Simulation summary

[BLYP] CaMg2Al2Se6 (P1): E_form = -1.40 eV per atom
[HSE06] Lu4C2SSe (P-6m2, no. 187): mean atomic volume = 18.3 Å³/atom
[PBEsol] LaVO4 (I41/a), started as I41/a (remark: without LO-TO splitting): maximum zone-center phonon frequency (no LO-TO splitting) = 833 1/cm; vs measured: LaVO4 (P21/c): highest zone-centre phonon = 882 cm⁻¹ (single crystal, polarized Raman)
[rSCAN] TiMo2Cr (P4/mmm, no. 123) (remark: doubtful: it includes the strain energy of another functional's geometry): E_form = 0.04 eV per atom
[HSE06] MgCu2S2 (P-3m1, no. 164): calculated E_gap = 2.06 eV
[r2SCAN] Mg2YAs2 (P-3m1, no. 164): mean atomic volume = 22.2 Å³/atom
[LAK] Li3VTe4 (P-43m, no. 215): electron effective mass m* = 1.93 m₀
[r2SCAN] In4Al3P7 (R3m): mean atomic volume = 23.4 Å³/atom
[HSE06+D3(BJ)] NbSnPtS6 (P3m1, no. 156): E_form = -0.74 eV per atom
[r2SCAN] Mo2AuC (R-3m, no. 166): E_form = 0.01 eV per atom
[r2SCAN] TiNiIn (P-62m, no. 189): density of electronic states g(E) within roughly 0.4 eV on either side of the Fermi level = 0.680 states/eV per atom, maximum zone-centre phonon frequency ω_max of the modelled cell = 252.7 1/cm
[PBEsol] Ta2VSi2C5 (P3m1, no. 156) (remark: without LO-TO splitting): maximum zone-center phonon frequency (no LO-TO splitting) = 788 1/cm